MS-PBEl predicts that BaTiAs2 (space group P63/mmc) has a formation energy per atom of -0.95 eV per atom. GGA-PBEsol predicts that SrMgZn2Si2 (strontium magnesium zinc silicide) (space group P-3m1) (remark: without LO-TO splitting) has an ω_max(Γ) of 306 cm-1. r²SCAN gives YScAu intermetallic (space group I4mm) a basal-plane ρλ of 14.95 10⁻¹⁶ Ω m² and a ρ × λ parallel to the c axis of 19.47 10⁻¹⁶ Ω m². SevenNet-0 (machine-learned potential) predicts that SrCaLa2Pt8 intermetallic (space group C2/m) (remark: doubtful: it relaxed to a cell whose proportions differ from the given one's by over 8%) has a formation energy per atom of -0.81 eV per atom. GGA-PBEsol predicts that LiInTe2 (lithium indium telluride) (space group P3m1) has a CBM effective mass of 0.34 m_e. r²SCAN gives Hg2CuTi-type GaCoTi2 (remark: doubtful) a formation energy per atom of -0.30 eV per atom. vdW-DF2 predicts that MoN2F4 (space group P-1) (remark: without LO-TO splitting) has an ω_max(Γ) of 2412 cm-1. PBEsol+SOC predicts that AgCu intermetallic (space group Pm-3m) (keeping the PdCu lattice) has a density of states within about 0.2 eV of the Fermi energy of 0.270 states/eV per atom and a mean Fermi speed of 12.92 10⁵ m/s. rVV10 predicts that As2Se3 (space group C2/m) (-0.5% uniaxial strain along [010]) has a lowest optical phonon frequency at Γ (imaginary shown as negative) of 45.00 cm-1. PET-OMAD-S (machine-learned potential) gives theta-Al2O3 (+1.6% [100] uniaxial strain) an average lattice thermal conductivity at 300 K of 34.44 W/mK and an isotropic average of the lattice thermal conductivity tensor at 300 K in the absence of isotopic disorder of 34.50 W/mK. In experiments on unstrained Al2O3 (R-3c), the thermal conductivity is 30 W/(m K) (300 K). r2SCAN+D3(BJ) gives HfP2O6F2 (space group P-3m1) a V/N of 13.5 A^3/atom. MACE-MPA-0 (machine-learned potential) predicts that CuInAlGa3O8 (space group R3m) has a bulk modulus B of 156 GPa. WC predicts that LiYTe2 (space group I41/amd) has a bulk modulus B of 42 GPa. HSEsol+SOC predicts that Nb3TaCN (space group Cm) has a density of states within about 0.2 eV of the Fermi energy of 0.457 states/eV per atom. GGA-PBEsol gives TaRu2Cu intermetallic (space group Fm-3m) a Debye characteristic temperature from elastic data of 342.2 K. PET-OMat-S (machine-learned potential) gives LuAgZn2 intermetallic (space group Fm-3m) a V/N of 17.9 A^3/atom. GGA-PBEsol predicts that NaAgHgSiTe4 (space group I-4) has a formation energy per atom of -0.23 eV per atom. r²SCAN gives Zn7S3SeTe3 (space group R3m) a formation energy per atom of -0.72 eV per atom. GGA-PBEsol gives SrGe2 (strontium germanide) (space group R-3m) a basal-plane ρλ of 74.27 10⁻¹⁶ Ω m², a ρ × λ parallel to the c axis of 45.67 10⁻¹⁶ Ω m², a Voigt-Reuss-Hill Poisson ratio ν_VRH of 0.199, an isotropic aggregate VP of 4.521 km s⁻¹, a S-wave velocity of the polycrystalline material of 2.772 km s⁻¹ and a Debye characteristic temperature from elastic data of 307.7 K. DFT-LDA predicts that Al2Ga3N3P2 (space group R3m) has a density of states within about 0.2 eV of the Fermi energy of 0.072 states/eV per atom. MN15-L predicts that MoTeS4 (space group P2/m) has a magnetization M of 0.33 μB/atom. GGA-PBEsol predicts that SrTa2S6 (space group P-31m) has a V/N of 24.2 A^3/atom. DFT-LDA predicts that MnPtNi2N (manganese platinum nickel nitride) (space group P4/mmm) has a magnetization M of 0.00 μB/atom. GGA-PBEsol gives CsLiI2 (space group P4/nmm) (-3% uniaxial strain along [001]) a V/N of 38.8 A^3/atom. r²SCAN predicts that Zn5Tl2S8 (zinc thallium sulfide) (space group I-4m2) has a directionally averaged hole effective mass (harmonic mean) of 0.455 m_e. Hartree-Fock+SOC predicts that Sr2HfS4 (strontium hafnium sulfide) (space group Pbam) has a theoretical Eg of 8.73 eV. PET-OMat-S (machine-learned potential) gives TiNiP (titanium nickel phosphide) (space group P-6m2) a bulk modulus B of 170 GPa. GGA-PBEsol predicts that TiCr5Ga2 intermetallic (space group P-4m2) (remark: without LO-TO splitting) has an ω_max(Γ) of 322 cm-1. r²SCAN gives CaWSe4 (calcium tungsten selenide) (space group I4_1/a) (remark: doubtful) a ⟨ε∞⟩ of 7.606 and a static refractive index n(0) averaged over directions of 2.758. HSE predicts that Y3CuNi2 intermetallic (space group P4/mmm) has a formation energy per atom of -0.33 eV per atom. PET-OMAD-S (machine-learned potential) gives CdGeN2 (space group R-3m) a lowest optical phonon frequency at Γ (imaginary shown as negative) of 40.82 cm-1. r²SCAN predicts that HfPtGa2 intermetallic (space group Cmcm) has a formation energy per atom of -0.77 eV per atom.